DFT results

compound, space group, system, functional, remark, result, expt.
Cd2Sb2O7, C2/m, -, DFT (PBE), without LO-TO splitting, highest zone-center phonon frequency 791 cm-1, -
LaFeSi, P4/nmm, uniaxially strained by -1.5% along [001], DFT (r2SCAN), -, "density of states within about 0.2 eV of the Fermi level 0.901 states/eV per atom; energy relative to the unstrained cell 0.628 meV/atom; uniaxial stress, positive in tension -0.576 GPa", -
ordered Ta0.25Nb0.75N, Pmm2, "-1.5% biaxial strain in (001), no Poisson relaxation", AM05, -, density of states within about 0.2 eV of the Fermi level 0.190 states/eV per atom, -
Pb2Ag2CTe, P-6m2, -, PET-OMat-S (machine-learned potential), -, formation energy 0.73 eV/atom, -
KNi2P4, Fddd, -, DFT (PBE), -, formation energy -0.40 eV/atom, -
Li3GeC2, Imm2, -, DFT (PBE), -, formation energy 0.27 eV/atom, -
In2AlSb3, P3m1, -, DFT (PBE), -, lowest optical phonon at the zone centre (negative if imaginary) 23.34 cm⁻¹, -
CdBeSeTe, Pmm2, -, PET-OMat-S (machine-learned potential), -, lowest optical phonon at the zone centre (negative if imaginary) 64.07 cm⁻¹, -
Mn6AgZnN2, P4/mmm, uniaxially strained by +3% along [110], DFT (PBE), -, net magnetic moment 1.05 μB/atom, -
Ca2Ni4Cu2P5, I4/mmm, -, DFT (PBE), -, lattice constant a 3.903 Å; lattice constant c 24.33 Å, -
Mo6NiS8, R-3, -, DFT (PBEsol), -, volume 17.0 Å³/atom, -
SiGe, I-4m2, +3% uniaxial strain along [110], DFT (r2SCAN), without LO-TO splitting, highest zone-center phonon frequency 470 cm-1, "Si0.5Ge0.5 (diamond-type random alloy, Fd-3m): highest zone-centre phonon = 490 cm⁻¹ (film, 300 K, Raman scattering)"
La2CoGa7, P-4m2, -, DFT (PBE), -, net magnetic moment 0.00 μB/atom, -
InGaAsSb, R3m, "+3% biaxial strain in (0001), no Poisson relaxation", PET-OMAD-S (machine-learned potential), -, "energy relative to the unstrained cell 16.09 meV/atom; mean in-plane stress, positive in tension 2.853 GPa", -
Al3Pd2, P-3m1, lattice parameters set to Al3Ni2 values, DFT (PBE), -, density of states within about 0.2 eV of the Fermi level 0.209 states/eV per atom, -
WSeS, P-6m2, uniaxially strained by -1.5% along [11-20], GFN1-xTB (tight binding), doubtful, mean electron effective mass 0.79 m_e, -